Calculated properties

Calculations on α-K2Hg3Sn2S8 (based on the r²SCAN-rVV10 crystal structure) with G0W0@r²SCAN, plus r²SCAN's shift by spin-orbit coupling yield a computed Eg of 2.5 eV. Experimentally, it has a band gap of 2.39 eV (α, orthorhombic).
With PBE+U, we obtain for lithium manganese phosphate (LiMnPO4) (Pnma, no. 62) a volume of 11 Å^3/atom. When LiMnPO4 (Pnma) is measured, the volume is 10.81 Å³/atom (diffraction).
With HSE06+D3, we obtain for rock-salt sodium fluoride a characteristic Debye temperature Θ of 514 K. Measurements on it find a Debye temperature of 492 K (NaCl structure, 298 K, from elastic constants).
Calculations on spinel cadmium indate with PBE+D3 yield a volume of 14 Å^3/atom. Experimentally, CdIn2O4 (Fd-3m) has a volume of 13.75 Å³/atom (diffraction).
Calculations on zirconium tungstate (ZrW2O8) (P2_13, no. 198) (at the r2SCAN geometry) with B3LYP yield a computed Eg of 5.5 eV. In the lab, it shows a band gap of 4.0 eV (powder).
Calculations on GdRh2 (Fd-3m) with r2SCAN yield an a-axis lattice constant of 7.523 Å. As measured, GdRh2 (Fd-3m) has a = 7.47 Å (MgCu2 type, Rh-rich sample).
With revPBE, we obtain for Sr-122 (SrFe2As2) (I4/mmm, no. 139) an E_form of -0.5 eV/atom.
With AM05, under hydrostatic pressure, we obtain for siderite (iron carbonate) a bulk modulus B0 of 111 GPa. In the lab, it shows a bulk modulus of 117 GPa (siderite, 300 K).
Calculations on chalcopyrite ZnGeP2 (I-42d) with r²SCAN+D4 (remark: without LO-TO splitting) yield an ω_max(Γ) of 400 cm⁻¹. Experimentally, it has a highest zone-centre phonon of 399 cm⁻¹ (optical phonon spectroscopy).
With revPBE+D3, we obtain for 2H-tin disulfide a static dielectric constant ε0 of 16. In the lab, it shows a static permittivity of 17.8 (in the basal plane).
With revTPSS, we obtain for TbScO3 (Pnma) (remark: 4f levels left out) a computed Eg of 4.7 eV. In the lab, TbScO3 (Pnma) shows a band gap of 5.61 eV (film, ellipsometry).
Calculations on sulvanite Cu3VS4 with PBE+U yield a volume of 20 Å^3/atom. In experiments on it, the volume is 19.59 Å³/atom (diffraction).